Ti2MoN3 in P-3m1, under 1.5 GPa | WC | V/N: 10 A^3/atom
ordered BeI1.25Br0.75 in P1 | r2SCAN+D3(BJ) | unit cell dimension a: 6.921 Å | unit-cell edge length b: 6.944 Å | c-axis lattice parameter: 8.333 Å | ρ_calc: 3.933 g/cm³ | average distance from each atom to its closest neighbor: 2.287 Å | shortest center-to-vertex distance in the Br coordination polyhedron: 2.192 Å
ZrAgZnC2 in I-4m2, under 6 GPa | MACE-MPA-0 (machine-learned potential) | lowest ω_opt(Γ) (< 0 if imaginary): 26.75 1/cm
Mg2PbP2 in P-4m2 | RPBE | DOS within ~0.2 eV of EF: 0.410 states/eV per atom
NbWMo3 in Fmm2, +2% equibiaxial strain in (001), other strain components zero | r2SCAN meta-GGA | DOS within ~0.2 eV of EF: 0.479 states/eV per atom
Ga3Al2As3Sb2 in I-4m2, under 1.5 GPa | GGA-PBE (remark: without LO-TO splitting) | highest phonon wavenumber at q = 0 (without LO–TO splitting): 357 1/cm
ordered Si0.5Ge0.5 in I-4m2 | r2SCAN meta-GGA | V/N: 21 A^3/atom
NaAl2P in P6222 | PET-OMat-S (machine-learned potential) (remark: doubtful: it relaxed to a cell whose proportions differ from the given one's by over 8%) | V/N: 21 A^3/atom
B2 CoFe in Pm-3m | GGA-PBEsol | DOS within ~0.2 eV of EF: 0.731 states/eV per atom | spin polarisation near the Fermi level: -60.97 % | max. atomic spin moment ms: 2.711 μB | energy relative to the CuPt-type phase: -110.0 meV per atom [measured: ordered moment = 2.9 μB (for Fe)]
Pt5TlAs in P4/mmm | GGA-PBE | ρ_calc: 17.34 g/cm³ | average distance from each atom to its closest neighbor: 2.638 Å | unit cell dimension a: 4.072 Å | c-axis lattice parameter: 7.247 Å | average nearest-neighbor distance at the 12-coordinate Tl site: 2.912 Å
CoAg2Al3 in P3m1 | GGA-PBE | magnetic moment: 0.1 μ_B/atom
LaTaP2Cl2 in R-3m | r2SCAN meta-GGA (remark: doubtful: the gap is so narrow that the bands may be crossed or inverted) | theoretical minimum direct band gap: 0.178 eV
AlN in Fm-3m | GGA-PBE (remark: without LO-TO splitting) | highest phonon wavenumber at q = 0 (without LO–TO splitting): 436 1/cm [measured: AlN (F-43m): highest zone-centre phonon = 646 cm⁻¹ (film, infrared spectroscopic ellipsometry)]
HfTi2IrSi4 in Pm, -3% biaxial strain parallel to (001) | MACE-MPA-0 (machine-learned potential) | strain energy Es: 14.97 meV per atom | average in-plane stress (tensile positive): -5.219 GPa
Sr2H2ClBr in P4mm, under 8 GPa | GGA-PBEsol | V/N: 17 A^3/atom
CdCoF4 in Cmmm, +4.5% shear strain between [001] and [100] | GGA-PBEsol | max. atomic spin moment ms: 2.616 μB | strain energy Es: 3.097 meV per atom | τ: 1.621 GPa
hexagonal Ge2Bi2Te5 in P-3m1, -1.5% biaxial strain in the (0001) plane | DFT-LDA | V/N: 29 A^3/atom
Ag5CuSn2 in Pmm2, -3% biaxial strain parallel to (010) | r2SCAN meta-GGA | theoretical band gap Eg: 0.0 eV
SnBi in Cmce | PET-OMat-S (machine-learned potential) | ΔHf: 0.1 eV/atom
Ga4AlN2Sb3 in R3m | PET-OMat-S (machine-learned potential) | ΔHf: 0.2 eV/atom
ZrTe2 in P-3m1 | PBE+D3(BJ) | ρ_calc: 6.758 g/cm³ | average distance from each atom to its closest neighbor: 2.888 Å | unit cell dimension a: 3.875 Å | c-axis lattice parameter: 6.545 Å | average nearest-neighbor distance at the 6-coordinate Zr site: 2.888 Å [measured: density = 6.38 g/cm³, a = 3.95, c = 6.63 Å (octahedral coordination)]
ordered Hf0.5Zr0.5O2 in P-4m2, under uniaxial strain of -0.5% in the [001] direction | B3LYP | theoretical band gap Eg: 6.2 eV
CoPt3Ni2Cu6 in Pmm2 | GGA-PBEsol | longest Ni bond length in the first coordination shell: 2.661 Å
Ba3ZrSn2O9 in Pmm2, fixed Ba3ZrTi2O9 cell | vdW-DF2 (remark: doubtful) | hole eff. mass (directional harmonic avg.): 1.173 m_0